First-principles data

Cd2HgMgSSe3 [Pm, no. 6] by hybrid DFT (HSE06) => formation energy -0.81 eV per atom
L10 AuCu [P4/mmm, no. 123], uniaxial strain ∥ [100]: +1% by DFT-PBEsol => lowest optical phonon frequency at Γ (imaginary shown as negative) 142.9 cm⁻¹
HfSiZr [Ima2, no. 46] by PET-MAD-S 1.6 (machine-learned potential) => highest Γ-point phonon frequency of the simulation cell 321.5 cm⁻¹, enthalpy of mixing ΔH_mix from the I4/mcm end members Hf2Si and Zr2Si 3.860 meV per atom
Ba3Lu2Se6 [I4/mmm] by DFT-PBEsol => calculated direct band gap 1.137 eV
Ag2CdSSnTe3 [Cm, no. 8] by hybrid DFT (HSE06) => calculated direct band gap 0.383 eV
ClPo [C2/m, no. 12], (001) in-plane biaxial strain of +2.25%, no out-of-plane cell relaxation by rVV10 => calculated band gap 0.23 eV
Ni3S [Cmcm, no. 63] by OFR2 => DOS within ~0.2 eV of E_F 0.913 states/eV per atom
Mo3Ru4W [P-6m2, no. 187] by MACE-MPA-0 (machine-learned potential) => modulus of rigidity (Hill average) 84.04 GPa, isotropic Young's modulus in the Voigt–Reuss–Hill (VRH) scheme 228.9 GPa, elastic stiffness c11 379.8 GPa, elastic stiffness c12 210.2 GPa, elastic stiffness c13 211.5 GPa, elastic stiffness c33 471.0 GPa
HfN2Zn [P3m1, no. 156], under an applied pressure of 20 GPa by QSGW => calculated direct band gap 4.481 eV
LaNi2P2 [I4/mmm, no. 139], cell parameters taken from ZrNi2P2 by hybrid DFT (HSE06) => lowest optical phonon frequency at Γ (imaginary shown as negative) 193.3 cm⁻¹
GeNa2SeTe [P21/m, no. 11] by DFT (r2SCAN) => lowest optical phonon frequency at Γ (imaginary shown as negative) 35.84 cm⁻¹
F6Ga2Pd [Fm-3m, no. 225] by DFT (r2SCAN) => lowest optical phonon frequency at Γ (imaginary shown as negative) -44.57 cm⁻¹, direction-averaged optical dielectric constant 3.314, directionally averaged long-wavelength refractive index 1.821, optical birefringence (extraordinary minus ordinary) 0.000
Cd3Hg2MgSe6 [P3m1, no. 156] by hybrid DFT (HSE06) => V/N 28.7 Å^3/atom
AgRbS [P63/mmc, no. 194] by SCAN => conduction-band effective mass 0.13 mₑ
Ge5Pb3 [R3m, no. 160], cell parameters taken from Sn3Ge5 by rSCAN => calculated band gap 0.00 eV
Pt2Si2TiZr [P-4m2, no. 115], (001) in-plane biaxial strain of -4.5%, no out-of-plane cell relaxation by sX-LDA => calculated band gap 1.30 eV
MgRu2Sc3 [P4/mmm, no. 123] by DFT (r2SCAN) => bulk resistivity at room temperature 12.0 micro-ohm cm
Cu3S4Sb [P-43m, no. 215] by LDA+SOC => DOS within ~0.2 eV of E_F 0.265 states/eV per atom
As4GaIn4P [R3m, no. 160] by DFT-PBEsol => V/N 26.5 Å^3/atom
F6Na3Zn [R3, no. 146], cell parameters taken from Na3HgF6 by SevenNet-l3i5 (machine-learned potential) => lowest optical phonon frequency at Γ (imaginary shown as negative) 96.03 cm⁻¹
Bi3SSb2 [P-3m1, no. 164] by hybrid DFT (HSE06) => DOS within ~0.2 eV of E_F 0.530 states/eV per atom
La6SSb2Se3 [C2, no. 5] by DFT-PBEsol => V/N 28.9 Å^3/atom
C4NbSi2Ta [P3m1, no. 156], biaxially strained by -1.5% in the (10-10) plane by DFT (r2SCAN) => DOS within ~0.2 eV of E_F 0.332 states/eV per atom, E(ε) − E(0) 7.816 meV per atom, average in-plane normal stress (+ tensile, − compressive) -7.000 GPa
orthorhombic InS [Pnnm] by PET-MAD-S 1.6 (machine-learned potential) => formation energy -0.72 eV per atom; vs expt.: formation enthalpy = -138.1 kJ/mol, or -0.7157 eV/atom (298.15 K)
B3 MgTe, biaxially strained by +1.6% in the (001) plane by hybrid DFT (HSE06) => calculated direct band gap 3.139 eV; vs expt.: unstrained MgTe (F-43m): band gap = 3.6 eV
Ta2NiAl3 [P63/mmc] by EAM (force field) (remark: doubtful: it relaxed to a cell whose proportions differ from the given one's by over 8%) => elastic stiffness c44 29.15 GPa, Poisson's ratio (Hill) 0.374, polycrystalline P-wave velocity 4.403 km/s, polycrystalline shear wave velocity 1.974 km/s, Debye characteristic temperature from elastic data 263.3 K
NSc6Sn2 [Fm-3m, no. 225] by DFT (LDA) => formation energy -1.01 eV per atom
Cd3Mg2S3Se2 [R3m, no. 160], biaxially strained by -1.5% in the (0001) plane by DFT (r2SCAN) (remark: without LO-TO splitting) => highest-frequency Γ mode without LO–TO splitting 369 cm⁻¹
CSiTi2 [P4/mmm, no. 123], uniaxial strain ∥ [100]: -1% by DFT (r2SCAN) => c-axis length 4.771 Å, density ρ 4.264 g/cm^3, average nearest-neighbour interatomic distance 2.354 Å, smallest first-neighbour distance of carbon 2.354 Å, distance from C to its farthest first-shell neighbor 2.385 Å, mean transverse normal strain 0.260 %
Zr3Ti2Zn [P4/mmm] by r²SCAN+D3(BJ)-ATM => V/N 19.6 Å^3/atom
AlLa2Y [I-4m2] by DFT-PBEsol => lowest optical phonon frequency at Γ (imaginary shown as negative) 15.27 cm⁻¹
Pd2Cu2InSn [I4mm], +1.6% biaxial strain in the (110) plane, other dimensions held by DFT-PBEsol => DOS within ~0.2 eV of E_F 0.386 states/eV per atom, E(ε) − E(0) 7.254 meV per atom, average in-plane normal stress (+ tensile, − compressive) 4.205 GPa